First-principles data

crystal  space group  system  observed  method  remark  result
Te  P3$_1$21  +2.4% axial strain in the [0001] direction  unstrained Te (P3221): volume = 33.77 Å³/atom (diffraction)  BLYP  -  volume 41.5 Å³/atom
ZnPd2In  Fm-3m  -  -  vdW-DF-cx  -  bulk modulus 143 GPa
SrIn$_2$CdCl$_6$  R3  -  -  DFT (LDA)  doubtful: it relaxed to a cell whose proportions differ from the given one's by over 8%  volume 27.5 Å³/atom
Cu$_2$AlGaO$_4$  R-3m  -  -  hybrid DFT (HSE06)  -  formation energy -1.80 eV/atom